Computed values

[HSE06] Ga₃SbSe₄Te₂ (space group #8): calculated E_gap = 1.37 eV
[r2SCAN+rVV10] C₅H₁₂Cl₂N₂Pd (space group #19), under an applied pressure of 3 GPa: average volume per atom = 8.5 Å³ per atom [lab value: C5H12Cl2N2Pd (P212121) at ambient pressure: volume = 10.13 Å³/atom (150 K, diffraction)]
[LDA] CoCu₃ (space group #65): ΔEf = 0.12 eV per atom
[HSE06] Au₂BiInNi (space group #156): calculated E_gap = 0.00 eV
[rVV10] Pd2ScTe3 (space group P-3m1): density of electronic states g(E) within roughly 0.4 eV on either side of the Fermi level = 0.508 states/eV per atom
[HSE06+D3(BJ)] Se₂Sn₃Te₄ (space group #164) (remark: doubtful: it includes the strain energy of another functional's geometry): ΔEf = -0.12 eV per atom
[MGGAC] CoF₆W (space group #148): net spin moment = 0.12 μ_B/atom
[MACE-MPA-0 (machine-learned potential)] CoFe₁₄Pt (space group #139): lowest optical phonon frequency at Γ (imaginary shown as negative) = 114.0 1/cm
[mBEEF] UAg2Si2 (space group P4/nmm): density of electronic states g(E) within roughly 0.2 eV on either side of the Fermi level = 0.598 states/eV per atom, DOS spin polarization near EF = 37.61 %, largest on-site spin moment = 2.603 μB
[AM05] AsCsNa₂ (space group #160): ΔEf = -0.39 eV per atom
[PBEsol] Fe₂S₆Y (space group #162): D_calc = 4.203 g cm⁻³, average nearest-neighbor distance = 2.278 Å, cell parameter a = 6.097 Å, c = 4.822 Å, mean distance d_avg of the 2 nearest atoms from the S site = 2.228 Å
[r2SCAN+rVV10] Cr₆PSn (space group #200): ΔEf = 0.16 eV per atom
[r²SCAN] CoFeIP, two-dimensional (2D) nanosheet, under an in-plane biaxial strain of +2%: density of electronic states g(E) within roughly 0.2 eV on either side of the Fermi level = 0.651 states/eV per atom
[SevenNet-0 (machine-learned potential)] HgSbZn (space group #186) (remark: without LO-TO splitting): top zone-centre optical mode = 114 1/cm
[PBEsol] iron palladium (FePd) (space group #166) (remark: doubtful): magnetocrystalline anisotropy energy (positive for an easy axis) = 0.051 meV per atom, magnetocrystalline anisotropy constant K (K > 0 for an easy axis) = 0.623 MJ/m³ [lab value: FePd (L1_0, P4/mmm): magnetic anisotropy constant = 1.8 MJ/m³ (K1)]
[MACE-MPA-0+D3(BJ) (machine-learned potential)] F₆NO₂P (space group #12), (001) in-plane biaxial strain of +2%: E(ε) − E(0) = 0.495 meV per atom, mean in-plane stress (negative in compression) = 0.283 GPa
[HSE03] HfS₃Se₃Zr₂ (space group #8): calculated E_gap = 1.16 eV
[rVV10] C₅H₅Br₂N (space group #29) (remark: without LO-TO splitting): top zone-centre optical mode = 3139 1/cm
[PBEsol] CrVO4-type O₄PV, +−+− spin arrangement: average nearest-neighbor distance = 1.607 Å
[r²SCAN] Ge₄Si₇Sn (space group #156): average volume per atom = 22.0 Å³ per atom
[HSE06+BSE] CrH₆Na₃ (space group #12): median of the optical transition energies = 6.081 eV
[BEEF-vdW] Mg4Au3Sb (space group I4/mmm): average volume per atom = 20.0 Å³ per atom
[r2SCAN+rVV10] iron(III) iodide (FeI₃) (space group #12) (remark: doubtful: the cell is unstable against strain in DFT): bulk modulus B = 16 GPa
[DD-RSH-CAM] Al₃GaP₂Sb₂ (space group #38): calculated lowest direct band-gap energy E_dir = 1.134 eV
[r²SCAN] Mg₂O₆SbSc (space group #146): C33 = 287.0 GPa, C44 = 104.4 GPa, ν_VRH = 0.260, polycrystalline longitudinal sound velocity = 8.079 km/s, transverse wave speed cT in a polycrystalline solid = 4.601 km/s, Debye temperature from elastic constants = 685.2 K
[PBEsol] copper aluminum ditelluride (CuAlTe₂) (space group #122): calculated lowest direct band-gap energy E_dir = 1.145 eV [lab value: band gap = 2.06 eV]
[HSE12+SOC] Ti2MnRh2CuGa2 (space group P-4m2): calculated E_gap = 0.00 eV
[SevenNet-l3i5 (machine-learned potential)] CuTiF6 (space group P-31c): average volume per atom = 12.8 Å³ per atom
[r2SCAN-L] Li4OBr2 (space group I4/mmm), -1% biaxial strain in the (110) plane: effective mass of electrons = 0.46 m_0
[HSE06] BeCd₃Se₆Sn₂ (space group #156): ΔEf = -0.48 eV per atom
[HSE06] Rb₂S₄SeTe (space group #1): average volume per atom = 32.6 Å³ per atom
[PBEsol] rhenium triboride (ReB₃) (space group #166), (0001) in-plane biaxial strain of -3%: average volume per atom = 8.7 Å³ per atom